Calculated properties

crystal	space group	system	method	result	experiment
BaB2Se6	Cmce	-	r²SCAN	self-trapped hole level depth 0.44 eV; energy gain upon hole self-trapping 0.05 eV	-
KTiIO6	P312	-	r²SCAN	crystal density 3.77 g/cm^3; decomposition energy (negative if stable) -2 meV/atom; cohesive energy 4.31 eV per atom	-
LaHf2F11	Ibam	-	r²SCAN	formation enthalpy -4.2 eV per atom	-
Ca3NiZr4(AsO4)8	Fmm2	-	B3LYP	theoretical energy band gap 5.3 eV	-
double perovskite Ba2MgWO6	Fm-3m	-	r²SCAN+rVV10	net spin moment 0.0 μB per atom	-
NbW7Se16	P-6m2	-	r²SCAN+rVV10	formation enthalpy -0.7 eV per atom	-
TiWNi6	P4/mmm	-	r²SCAN	crystal density 10.51 g/cm^3; decomposition energy (negative if stable) 23 meV/atom; cohesive energy 5.32 eV per atom; electronic DOS g(E_F) 0.48 per eV per atom	-
Cu9Au2Ge (113) surface	P4/mmm	-	r²SCAN	E_ads(F) from r2SCAN -0.426 eV	-
Sm2Bi2Ti3O12	I4/mmm	-	HSE06	crystal density 7.49 g/cm^3; decomposition energy (negative if stable) 40 meV/atom	-
Ag7Al2	P-3m1	-	r²SCAN	formation enthalpy 0.0 eV per atom	-
hexagonal perovskite Ba5Ta4O15 (0001) surface	-	-	the study of adsorption in HSE06 (starting from r²SCAN's structures)	HSE06 adsorption energy of CO -0.19 eV	-
MnPdAs	F-43m	-	r²SCAN	theoretical energy band gap 0.0 eV	-
PtAg3 (111) surface	Pm-3m	-	r²SCAN	vacuum work function 4.7 eV	-
LiCrTiO4	P4322	-	r²SCAN	mean surface energy of the equilibrium morphology 1.28 J/m^2; fraction of the Wulff shape covered by the predominant {hkl} family 48 %; flatness of the Wulff construction 1.02; elongation of the equilibrium crystal habit 1; formation energy at a particle size of 5 nm -2.716 eV per atom	-
ZrMo31S64	P-6m2	-	r²SCAN+rVV10	cell volume per atom 18 Å3/atom	-
Sr2YTaO6	P21/c	-	r²SCAN+rVV10	net spin moment 0.0 μB per atom	-
TcMn4Ge3	P-31m	-	r²SCAN	minimum anti-site pair energy 0.08 eV	-
Fe2(C2H10N2)(SO4)2F2·2H2O	P-1	-	r²SCAN+rVV10	shear elastic modulus 19 GPa; Young's modulus 49 GPa	-
InGaTe	I41md	-	r²SCAN	net spin moment 0.0 μB per atom	-
Cu16Hg7IrSi8Te24S8	Cm	-	r²SCAN+rVV10	cell volume per atom 25 Å3/atom	-
Fe2Co2Al	R-3m	-	r²SCAN	net spin moment 1.6 μB per atom	-
Ca2Ir2Ga	C2/c	-	r²SCAN+rVV10	cell volume per atom 21 Å3/atom	-
Ru3Ir7 (510) surface	C2/m	-	r²SCAN	vacuum work function 5.3 eV	-
Cd2SnSiP4	I-4	Si-site Ga (GaSi)	r²SCAN, against HSE06's band edges	donor ionization energy ΔE_D from the conduction band edge 1.76 eV; acceptor ionization energy 0.19 eV; ionisation energy of the defect's deepest level with respect to the closer band edge 0.19 eV	-
TiNbGaC	P-3m1	-	r²SCAN	cell volume per atom 14 Å3/atom	-
C15 ZrMo2 (331) surface	Fd-3m	-	r²SCAN	surface formation energy 2.9 J/m^2	-
Ti5TaC3	P-3m1	-	r²SCAN	formation enthalpy -0.7 eV per atom	-
Na2Ti2Sb2O	I4/mmm	-	r²SCAN	cell volume per atom 20 Å3/atom	volume = 20.40 Å³/atom (diffraction)
In15GaSb16	Cm	(041) surface	r²SCAN+rVV10	surface formation energy 0.5 J/m^2	-
TiTaSe4	P2/m	-	optB86b-vdW	formation enthalpy -1.0 eV per atom	-
Ta2Si	I4/mcm	-	r²SCAN	mean surface energy of the equilibrium morphology 2.74 J/m^2; flatness of the Wulff construction 1.1; elongation of the equilibrium crystal habit 1; Wulff crystal sphericity 0.96; formation energy at a particle size of 5 nm -0.270 eV per atom	-
Ba3Mg2Bi4	C2/m	-	HSE06	theoretical energy band gap 0.0 eV	-